{"formula": "AlAuNb", "sg": "P6₃/mmc", "xc": "DFT (PBEsol)", "resistivity at 300 K [μΩ cm]": 54.9}
{"formula": "C₄VW₃", "sg": "Pmm2", "xc": "DFT (PBEsol)", "resistivity at 300 K [μΩ cm]": 22.4}
{"formula": "MoNb₆Sn", "sg": "Pm3̄", "xc": "r2SCAN meta-GGA", "resistivity at 300 K [μΩ cm]": 55.8}
{"formula": "GeInLa", "sg": "C2/m", "xc": "r2SCAN meta-GGA", "resistivity at 300 K [μΩ cm]": 69.8}
{"formula": "Al₄BaZn₃", "sg": "P4/mmm", "case": "fixed CaZn₃Al₄ cell", "xc": "DFT (PBEsol)", "resistivity at 300 K [μΩ cm]": 10.1}
{"formula": "ZnAg3", "sg": "Pmmm", "case": "on the lattice of MgAg3", "xc": "DFT (PBEsol)", "resistivity at 300 K [μΩ cm]": 5.2}
{"formula": "NiPtSi", "sg": "P3m1", "case": "+3.6% uniaxial deformation along [11̄00]", "xc": "r2SCAN meta-GGA", "resistivity at 300 K [μΩ cm]": 11.4, "observed": "unstrained NiPtSi (P-62m): resistivity 273 μΩ cm (polycrystal, 300 K, four-probe)"}
{"formula": "AlGaHf₄N₂", "sg": "P6̄m2", "case": "fixed Ti₄GaAlN₂ cell", "xc": "r2SCAN meta-GGA", "resistivity at 300 K [μΩ cm]": 17.3}
{"formula": "WSn", "sg": "P6/mmm", "case": "on the lattice of VSn", "xc": "DFT (PBEsol)", "resistivity at 300 K [μΩ cm]": 15.4}
{"formula": "Mo2Nb2CN3", "sg": "Pmm2", "xc": "DFT (PBEsol)", "resistivity at 300 K [μΩ cm]": 15.4}
{"formula": "GaLiTiZn", "sg": "Pmmm", "case": "fixed MgTiZnGa cell", "xc": "r2SCAN meta-GGA", "resistivity at 300 K [μΩ cm]": 24.1}
{"formula": "Ge₂RuV₅", "sg": "P4̄m2", "xc": "DFT (PBEsol)", "resistivity at 300 K [μΩ cm]": 59.0}
{"formula": "AuTiV₂", "sg": "F4̄3m", "case": "fixed TiV₂Ir cell", "xc": "r2SCAN meta-GGA", "resistivity at 300 K [μΩ cm]": 42.4}
{"formula": "AgZn₅", "sg": "P6̄2m", "xc": "DFT (PBEsol)", "resistivity at 300 K [μΩ cm]": 5.7}
{"formula": "Ni2GeSi", "sg": "Pmc21", "xc": "r2SCAN meta-GGA", "resistivity at 300 K [μΩ cm]": 10.3}
{"formula": "NbTa₂W₅", "sg": "I4/mmm", "case": "fixed NbW₅Mo₂ cell", "xc": "r2SCAN meta-GGA", "resistivity at 300 K [μΩ cm]": 3.6}
{"formula": "AgAl₃CuLa", "sg": "P6̄m2", "case": "fixed LaAgCuZn₃ cell", "xc": "r2SCAN meta-GGA", "resistivity at 300 K [μΩ cm]": 14.9}
{"formula": "YIrPO", "sg": "P4/nmm", "xc": "DFT (PBEsol)", "resistivity at 300 K [μΩ cm]": 41.0}
{"formula": "VW", "sg": "Pm3̄m", "case": "superlattice with a 1 + 1 repeat", "xc": "DFT (PBEsol)", "resistivity at 300 K [μΩ cm]": 6.3}
{"formula": "Ti2W2N3", "sg": "I4/mmm", "xc": "DFT (PBEsol)", "resistivity at 300 K [μΩ cm]": 18.1}
{"formula": "Si₂V₃", "sg": "P4/mbm", "xc": "DFT (PBEsol)", "resistivity at 300 K [μΩ cm]": 69.8}
{"formula": "Al₄V₂Y", "sg": "I4/mmm", "xc": "r2SCAN meta-GGA", "resistivity at 300 K [μΩ cm]": 26.4}
{"formula": "AlCHf₂", "sg": "R3m", "xc": "r2SCAN meta-GGA", "resistivity at 300 K [μΩ cm]": 17.9}
{"formula": "CoPtSi4", "sg": "P4/mmm", "case": "at 6 GPa", "xc": "r2SCAN meta-GGA", "resistivity at 300 K [μΩ cm]": 13.8}
{"formula": "Ca₂CuSr", "sg": "P4mm", "case": "fixed SrCa₂Au cell", "xc": "r2SCAN meta-GGA", "resistivity at 300 K [μΩ cm]": 22.6}
{"formula": "AlV₃", "sg": "Cmmm", "xc": "DFT (PBEsol)", "resistivity at 300 K [μΩ cm]": 35.7}
{"formula": "Ta₂TiW₃", "sg": "Amm2", "xc": "r2SCAN meta-GGA", "resistivity at 300 K [μΩ cm]": 15.6}
{"formula": "TiAgZnGa", "sg": "P4mm", "xc": "r2SCAN meta-GGA", "resistivity at 300 K [μΩ cm]": 18.1}
{"formula": "GaHfPtRh", "sg": "I4̄m2", "xc": "DFT (PBEsol)", "resistivity at 300 K [μΩ cm]": 22.7}
{"formula": "La2CuGeAl6", "sg": "P4mm", "xc": "DFT (PBEsol)", "resistivity at 300 K [μΩ cm]": 28.9}
{"formula": "CaCuZn₂", "sg": "R3m", "xc": "DFT (PBEsol)", "resistivity at 300 K [μΩ cm]": 11.7}
{"formula": "Al₅NbTi₂", "sg": "Pmm2", "xc": "DFT (PBEsol)", "resistivity at 300 K [μΩ cm]": 21.3}